delafossite CuAlO2 (R-3m): theory against experiment

Thermal expansion at 300 K. Experiment gives 4.1 10⁻⁶/K (delafossite, along c). Calculations give 6.367 10⁻⁶/K with PBEsol, 7.258 10⁻⁶/K with PBE, 6.6 10⁻⁶/K with r²SCAN, 6.4 10⁻⁶/K with r2SCAN, quasi-harmonic to first order, 6.4 10⁻⁶/K with fully quasi-harmonic phonons in HSE06 (with r2SCAN's k-mesh correction), 6.547 10⁻⁶/K with PET-OMAD-S (machine-learned potential) and 6.2 10⁻⁶/K with first-order quasi-harmonic phonons in HSE06 (with r2SCAN's k-mesh correction).

Lattice constant c. Experiment gives 16.83 Å (delafossite, powder X-ray diffraction), 16.958 Å (delafossite), 16.939 Å (delafossite) and 16.974 Å (powder X-ray diffraction). Calculations give 17.21 Å with BLYP, 16.85 Å with HSE06+D3, 16.72 Å with LDA, 16.93 Å with PBEsol, 17.03 Å with B3LYP, 17.12 Å with PBE, 16.9 Å with r2SCANh, 16.97 Å with r²SCAN, 17.2 Å with revPBE, 16.92 Å with r2SCAN+rVV10, 16.93 Å with PBE0, 16.79 Å with HSEsol, 17.02 Å with PBE+D3 and 16.93 Å with HSE06.

Electronic dielectric constant. In the lab it is 3.6 (single crystal, along c, refractive index from interference fringes). Calculations give 4.53 with PBE0, 5.28 with r2SCAN+D3, 5.653 with PBEsol, 5.69 with LDA, 4.63 with r2SCAN+rVV10 with independent particles and HSE06's gap, 5.53 with revPBE, 4.59 with r2SCAN shifted to the HSE06 gap, 5.511 with PBE, 5.646 with PBE+D3(BJ), 5.27 with r2SCAN with independent particles and r2SCAN's gap, on the r2SCAN structure, 4.62 with HSE06+D3, 4.56 with HSE06, 5.25 with r²SCAN and 5.51 with RPBE.